Calculated properties

We ran rSCAN on orthorhombic SnSi3C2Ge2 [Pmm2] (biaxial ε_∥ = +0.8%, (001) plane) and found that its DOS near E_F (about ±0.2 eV) is 0.252 states/eV per atom.
We ran r²SCAN on Ba2YInSe5 [Cmc21] (remark: doubtful: it includes the strain energy of another functional's geometry) and found that its formation energy from the elements is -1.9 eV/atom.
When Cs2SnZnBr6 [I4/m] is calculated with PBE+D3, the calculated band gap is 1.1 eV.
When trigonal ordered Ga0.5Al0.5N [P3m1] (biaxial ε_∥ = -0.75%, (11-20) plane) is calculated with PBE, the relative change in the (11-20) interplanar spacing is 0.462 %.
We ran PW91 on orthorhombic PdNi6AgIn4 [Pmm2] (remark: doubtful: it includes the strain energy of another functional's geometry) and found that its formation energy from the elements is 0.0 eV/atom.
We ran r²SCAN on tetragonal ordered Na0.8Li0.2Br [I4/mmm] (-0.5% [001] uniaxial strain) and found that its calculated E_g^dir is 5.019 eV.
When rocksalt CaTe [Fm-3m] (-1% [001] uniaxial strain) is calculated with PET-MAD-S 1.6 (machine-learned potential) (remark: without LO-TO splitting), the ω_max(Γ) is 169 cm⁻¹.
We ran PBEsol on an isolated sheet of MoReS4 and found that its formation energy from the elements is -0.7 eV/atom.
When tetragonal Ba2TaRuO6 [P4/mmm] is calculated with optB88-vdW, the calculated band gap is 0.0 eV.
We ran LDA on orthorhombic Cd2MnSeTe2 [Imm2] (under biaxial strain of -3% in the (001) plane, other dimensions fixed) (remark: doubtful: the gap is so narrow that the bands may be inverted) and found that its hole eff. mass (directional harmonic avg.) is 0.125 m_e.
When ZB GaAs is calculated with rSCAN, the V/N is 23 Å³ per atom. In the lab, it shows a volume of 22.59 Å³/atom (diffraction).
When ScInGaN3 [Imm2] (+1.2% biaxial strain in the (001) plane) is calculated with optB88-vdW, the calculated E_g^dir is 1.338 eV.
We ran HSE06@PBE on Cs2CdSeSO6 [R3m] (at 1.5 GPa) and found that its calculated E_g^dir is 5.048 eV.
When orthorhombic HfWSn2O8 [Pmmm] is calculated with SCAN (remark: doubtful: it includes the strain energy of another functional's geometry), the formation energy from the elements is -2.3 eV/atom.
When an isolated sheet of ordered SnS0.5Se0.5 is calculated with PBEsol, the ionisation energy is 4.3 eV.
When rhombohedral CoAu [R-3m] (at the lattice parameters of AgAu) is calculated with PBEsol, the ⟨d_NN⟩ is 2.866 Å and the average of the 12 shortest interatomic distances from the Co site is 2.873 Å.
When orthorhombic PbNi2O3 [Cmmm] (P = 4 GPa) is calculated with PBEsol, the total magnetic moment per atom is 0.1 μ_B/atom.
When Ru2Co2NiSi10 [R3m] (-0.75% uniaxial strain along [0001]) is calculated with PBE, the V/N is 14 Å³ per atom.
When hexagonal In2GaAlO6 [P-6m2] (P = 3 GPa) is calculated with PBE, the calculated E_g^dir is 2.048 eV.
We ran BLYP on sphalerite-type CdTe and found that its V/N is 39 Å³ per atom. In experiments on it, the volume is 34.01 Å³/atom (diffraction).
We ran MACE-MPA-0 (machine-learned potential) on monoclinic In2Al4Sb3As3 [Cm] and found that its θ_D from elastic constants is 252.5 K.
We ran GLLB-SC on MgZnSe2 [R3m] and found that its m_e* is 0.16 m_e.
When WN [P63mc] (-1.2% biaxial strain in the (0001) plane) is calculated with PBE, the lowest zone-center optical phonon frequency (negative if imaginary) is 81.26 cm⁻¹.
When cubic LiGa3 [Pm-3m] is calculated with PBEsol, the bulk modulus is 56 GPa.